DFT results

compound  symmetry  system  experimental value  functional  remark  result
tetragonal ErMn$_2$Si$_2$  I4/mmm  -  -  r²SCAN  -  total magnetic moment per atom 1.40 μ_B/atom
tetragonal BrEuO(101)  P4/nmm  10.6 Å film  -  HSE  -  total magnetic moment per atom 2.00 μ_B/atom
Fe4PdNi5  Pmmm  (110) surface, 8.2 Å film  -  HSE03  doubtful: it includes the strain energy of another functional's geometry  E$_{surf}$ 1.80 J m⁻²
MgLaNiAl  Cmc21  (110) surface, 11.9 Å film  -  SevenNet-l3i5 (machine-learned potential)  -  E$_{surf}$ 0.86 J m⁻²
SnGeO2  Pc  -  -  rev-vdW-DF2  -  calculated E$_{gap}$ 1.81 eV
Ca2Cr3O8  C2/m  neutral Ca vacancy, 26-atom cell  -  GGA-PBEsol  -  N(E) within ~0.4 eV of E$_F$ 0.393 states/eV per atom; spin polarization P close to the Fermi level 99.73 %; total magnetization of the cell 10 μB; maximum local spin moment 1.713 μB
Mn2AgAl3  P4/mmm  neutral Al-on-Mn antisite, 24-atom cell, from the pure elements  -  mBEEF  doubtful: it includes the strain energy of another functional's geometry  defect formation enthalpy ΔH$_f$ 0.59 eV
A15 Cr$_3$Ir  -  tantalum-for-chromium substitution (Ta$_\text{Cr}$), 1 in 24  -  r²SCAN  -  energy of substitution -0.50 eV
MoNiAu2  P4mm  -  -  r²SCAN  -  N(E) within ~0.2 eV of E$_F$ 0.679 states/eV per atom; avg. Fermi velocity v$_F$ 3.973 10⁵ m/s
orthorhombic AgBaTe$_3$Y  Cmcm  bismuth-for-tellurium substitution (Bi$_\text{Te}$) (3-fold site), 1 in 18  -  r²SCAN  -  unit-cell edge length a 4.518 Å; b 15.14 Å; c-axis lattice parameter 11.50 Å; mean dopant-site bond length (CN = 3) 3.057 Å; per-atom volume change ΔV/V$_0$ -0.108 %
tetragonal CdSnTe$_4$Zn$_2$  I$\bar{4}$  indium-for-cadmium substitution (In$_\text{Cd}$), 1 in 4  -  HSE  -  calculated HOMO-LUMO gap 0.000 eV
orthorhombic AsFr$_2$P$_2$  Fmmm  -  -  r²SCAN  -  unit-cell edge length a 9.858 Å; b 10.40 Å; c-axis lattice parameter 15.43 Å
La6ZnIn  I4/mmm  -  -  SevenNet-l3i5 (machine-learned potential)  doubtful: it relaxed to a cell whose proportions differ from the given one's by over 8%; without LO-TO splitting  ω$_{max}$(Γ) 91 cm-1
orthorhombic ordered Hf$_{0.5}$Ti$_{2.5}$CN$_2$  Pmm2  zirconium-for-titanium substitution (Zr$_\text{Ti}$) (site 5 of 5), 1 in 20  -  MACE-MPA-0 (machine-learned potential)  -  energy of substitution 0.28 eV
Zn2PBr  I-42d  -  -  AM05  doubtful  orientationally averaged effective hole mass (harmonic average) 0.751 m_0
tetragonal Al$_2$Cu$_5$Ni  P4/mmm  neutral copper on the aluminum site (Cu$_\text{Al}$) (next to 8 Cu and 4 Ni), 32-atom cell, from the pure elements  -  r²SCAN  -  defect formation enthalpy ΔH$_f$ 1.25 eV
orthorhombic Co$_5$Pt$_6$W(010)  Cmmm  5.7 Å film  -  PBEsol+DMFT  -  calculated E$_{gap}$ 0.00 eV
rhombohedral β-CCuNS  -  cobalt-for-copper substitution (Co$_\text{Cu}$), 12.5% Co  -  SOGGA  -  total magnetization of the cell 1.999 μB; maximum local spin moment 1.564 μB
orthorhombic Ag$_2$AsS$_4$Tl(100)  I222  10.0 Å film  -  LDA  doubtful: this method may have relaxed the cell to another structure than the given one  electron affinity 4.71 eV
BaTeI  Immm  -  -  r2SCAN+D4+SOC  doubtful  orientationally averaged effective hole mass (harmonic average) 1.579 m_0
monoclinic AsMgPSn  Cc  -  -  GGA-PBEsol  -  calculated minimum direct band gap 0.836 eV
hexagonal ordered TiCl$_{1.5}$Br$_{1.5}$  P$\bar{6}$2m  neutral bromine vacancy (V$_\text{Br}$), 24-atom cell, from the pure elements  -  PET-OMat-S+D3(BJ) (machine-learned potential)  -  defect formation enthalpy ΔH$_f$ 2.91 eV
monoclinic HfMoPt$_4$Si$_6$  Pm  neutral platinum vacancy (V$_\text{Pt}$) (site 1 of 4), 24-atom cell, from the pure elements  -  r²SCAN  -  defect formation enthalpy ΔH$_f$ 3.00 eV
monoclinic ordered In$_{0.375}$Ga$_{0.375}$Al$_{0.25}$P$_{0.25}$As$_{0.75}$  C2  -  -  r²SCAN  -  mass per unit volume 4.821 g/cc; nearest-neighbor distance averaged over all atoms 2.467 Å; unit-cell edge length a 8.180 Å; b 23.01 Å; c-axis lattice parameter 5.777 Å; conventional unit-cell parameter β 134.8 deg
tetragonal ordered LaPd$_2$Ge$_{1.5}$Si$_{0.5}$  P$\bar{4}$m2  neutral lanthanum vacancy (V$_\text{La}$), 30-atom cell  -  r²SCAN  -  average outward breathing displacement of the defect's nearest neighbours -0.017 Å; maximum host-atom displacement 0.114 Å
trigonal Fe$_2$MnNi  P3m1  neutral nickel on the iron site (Ni$_\text{Fe}$) (next to 9 Fe and 3 Mn), 36-atom cell  -  r²SCAN  -  total magnetization of the cell 88.94 μB; maximum local spin moment 3.655 μB
hexagonal SSn$_3$Zr$_5$  P6$_3$/mcm  neutral zirconium vacancy (V$_\text{Zr}$) (17-fold site), 36-atom cell  -  r²SCAN  -  N(E) within ~0.4 eV of E$_F$ 0.469 states/eV per atom
Ca3Ni7Zn2  C2/m  In substituting for Zn, 1 in 6  -  optPBE-vdW  doubtful: it includes the strain energy of another functional's geometry  energy of substitution 0.53 eV
Ca6AgGa5  Cmmm  (010) surface, 7.7 Å film  -  GGA-PBEsol  -  E$_{surf}$ 0.86 J m⁻²
3R-GaSe  -  vanadium-for-selenium substitution (site 2 of 2), 1 in 14  undoped GaSe (R3m): band gap = 2.1 eV (Photoluminescence)  HSE06+SOC  doubtful  calculated width of the largest electronic gap close to E$_F$ 0.991 eV; calculated HOMO-LUMO gap 0.991 eV
tetragonal AlIn$_2$Zr$_3$  P4/mmm  neutral interstitial hydrogen atom (H$_\text{i}$), 24-atom cell, from the pure elements  -  GGA-PBEsol  -  defect formation enthalpy ΔH$_f$ -0.23 eV
LaYPdCu  F-43m  Ni substituting for Cu, 1 in 8  -  r2SCAN+rVV10  -  N(E) within ~0.4 eV of E$_F$ 0.696 states/eV per atom